First-principles data

At the mBJ level, grattarolaite (Fe$_3$PO$_7$) (-1.2% biaxial strain in the (0001) plane) (remark: not the ground state) shows a maximum atom-resolved spin moment of 4.186 Bohr magnetons. As measured, unstrained Fe3PO7 (rhombohedral, non-centrosymmetric, R3m) has an ordered moment of 4.3 μB (powder, for Fe).
At the LDA level, HFeO2 [P-1] (at 6 GPa) shows a maximum atom-resolved spin moment of 3.702 Bohr magnetons. As measured, HFeO2 (goethite, Pnma) at ambient pressure has an ordered moment of 3.8 μB (for Fe).
At the HSEsol level, CrAgS$_2$ [R3m] (-2% biaxial strain in the (0001) plane) shows a maximum atom-resolved spin moment of 2.745 Bohr magnetons. Measurements on CrAgS2 (R3m) find an ordered moment of 2.66 μB (for Cr, at 1.5 K, by neutron diffraction, on a powder).
According to r²SCAN, KFeZr2F11 [C2/m] has a maximum atom-resolved spin moment of 3.730 Bohr magnetons.
According to PBE, CoNiF4 [Cmmm] (+3.6% biaxial strain in the (001) plane) has a maximum atom-resolved spin moment of 2.517 Bohr magnetons, a total energy per atom referenced to zero strain of 12.64 meV/atom and a direction-averaged in-plane stress σ$_{ip}$ (positive for tension) of 4.561 GPa.
At the optB86b-vdW level, an isolated sheet of NiCoBr$_4$ shows a maximum atom-resolved spin moment of 2.341 Bohr magnetons.
According to LDA, CrAgP$_2$Se$_6$ [C2] has a maximum atom-resolved spin moment of 2.806 Bohr magnetons.
At the PBE level, MnZnHf2O6 [R3] (on the lattice of MnZnTi2O6) shows a maximum atom-resolved spin moment of 4.378 Bohr magnetons.